Ga3Al3P2Sb4 (P3m1), on the lattice of Ga3Al3As2Sb4 | PET-MAD-S 1.6 (machine-learned potential) | frequency of the lowest Γ-point optical mode (negative values denote imaginary frequencies) 34.36 cm⁻¹
CrSi2 (chromium disilicide) (Fddd), (001) in-plane biaxial strain of +3% | r²SCAN+rVV10 | computed band gap E_g 0.2 eV; vs experiment: unstrained CrSi2 (hexagonal): band gap 0.35 eV (indirect, optical measurements)
V2MoCu (Fm-3m) | PBEsol+SOC | near-Fermi-level density of states (DOS, window half-width ≈ 0.2 eV) 1.279 states/eV per atom
TiMoSSe3 (P3m1) | GFN1-xTB (tight binding) (remark: doubtful: it relaxed to a cell whose proportions differ from the given one's by over 8%; without LO-TO splitting) | maximum zone-center phonon frequency (no LO-TO splitting) 316 cm⁻¹
1T-platinum disulfide, (10-10) in-plane biaxial strain of +3% | LDA (remark: doubtful: the gap is so narrow that the bands may be crossed or inverted) | computed direct gap E_g,dir 0.466 eV
LaPt2Sn2 (I4/mmm) | r²SCAN+SOC | near-Fermi-level density of states (DOS, window half-width ≈ 0.2 eV) 0.407 states/eV per atom
Ba4BiP3O10 (P1) | SevenNet-0+D3(BJ) (machine-learned potential) | frequency of the lowest Γ-point optical mode (negative values denote imaginary frequencies) 42.39 cm⁻¹
Sb4Se4BrCl3 (P3m1), uniaxially strained by -3.6% along [1-100] | MACE-MPA-0+D3(BJ) (machine-learned potential) | average volume per atom 29 Å³/atom
Sn3Si7 (I-4m2), at 1.5 GPa | GFN1-xTB (tight binding) (remark: without LO-TO splitting) | maximum zone-center phonon frequency (no LO-TO splitting) 455 cm⁻¹
ordered Ta1.5Nb0.5C (Pm) | r²SCAN | E_f -0.7 eV atom⁻¹
Cd3Hg2Zn2Se7 (R3m) | r²SCAN | D_calc 6.191 g cm⁻³ | avg. NN distance r_NN 2.578 Å | unit-cell edge length a 4.244 Å | lattice constant c 73.37 Å | mean bond length between the Se site and its 4 nearest neighbours 2.608 Å
FeAu3 (Pmmn) | r²SCAN (remark: without LO-TO splitting) | maximum zone-center phonon frequency (no LO-TO splitting) 171 cm⁻¹
LiCu2AsS4 (I-42m) | r²SCAN+SOC | computed direct gap E_g,dir 0.843 eV
ilmenite-type lithium niobate | r²SCAN+D3(BJ)-ATM | average volume per atom 11 Å³/atom; vs experiment: volume 11.26 Å³/atom (diffraction)
AgScS2 (P-4m2) | BEEF-vdW (remark: without LO-TO splitting) | maximum zone-center phonon frequency (no LO-TO splitting) 324 cm⁻¹
Ba2Sn3O8 (C2/m) | HSE06 | unit-cell edge length a 12.60 Å | b lattice parameter 6.482 Å | lattice constant c 5.465 Å | D_calc 6.011 g cm⁻³ | avg. NN distance r_NN 2.137 Å | conventional unit-cell parameter β 110.1 °
spinel cadmium aluminate (Fd-3m), +4.5% [110]/[001] shear strain | PBEsol (remark: without LO-TO splitting) | maximum zone-center phonon frequency (no LO-TO splitting) 760 cm⁻¹
V3CuN (Pm-3m) | LDA | E_f -0.6 eV atom⁻¹
RbPtO6I (P312), (11-20) in-plane biaxial strain of +0.8% | r²SCAN | static k value 7
TiRuAl2 (F-43m) | vdW-DF3-opt2 (remark: doubtful: it includes the strain energy of another functional's geometry) | E_f -0.5 eV atom⁻¹
ZnPbBi2 (I-42d) | r²SCAN | average volume per atom 36 Å³/atom
LaZnPO (R-3m) | r²SCAN+D3(BJ) | E_f -2.1 eV atom⁻¹
MgIn2SnO6 (R3), +1% uniaxial strain along [1-100] | r²SCAN | average volume per atom 12 Å³/atom
AuPbAs (R3m) | PET-MAD-S 1.6+D3(BJ) (machine-learned potential) | average volume per atom 32 Å³/atom
Pb2AlNbO6 (Fm-3m) | SevenNet-0 (machine-learned potential) | frequency of the lowest Γ-point optical mode (negative values denote imaginary frequencies) -55.92 cm⁻¹
AgInTe2 (silver indium telluride) (I-42m), (110) in-plane biaxial strain of -1% | PBEsol (remark: without LO-TO splitting) | maximum zone-center phonon frequency (no LO-TO splitting) 215 cm⁻¹; vs experiment: unstrained AgInTe2 (I-42d): highest zone-centre phonon 168 cm⁻¹ (far-infrared reflectivity)
scheelite-type scandium vanadate, (001) in-plane biaxial strain of -1.5% | r²SCAN+rVV10 | computed direct gap E_g,dir 2.803 eV; vs experiment: unstrained ScVO4 (I41/amd): optical gap 3.49 eV (77 K, lowest band of the luminescence excitation spectrum)
NbNiAs (P-62m), at the lattice parameters of MoNiAs | PBEsol | 300 K lattice-scattering resistivity in the basal plane 53.31 μΩ·cm | phonon-limited electrical resistivity ρ_c at 300 K 38.94 μΩ·cm | electron-phonon coupling constant λ 0.374 | conduction-electron mean free path at 300 K 4.344 nm
Hf3RuN4 (Cmmm) | PBEsol | K_0 231 GPa
Y2SSe2 (C2/m) | r²SCAN | average volume per atom 28 Å³/atom
BeCu2Br2Cl2 (Fmm2) | PBEsol+D3(BJ) (remark: doubtful: it includes the strain energy of another functional's geometry) | excess enthalpy over a mechanical mixture of I-42m BeCu2Cl4 and I-42m BeCu2Br4 2.052 meV atom⁻¹
YAu5 (P6/mmm), at the lattice parameters of YZn5 | HSE06 | computed band gap E_g 0.0 eV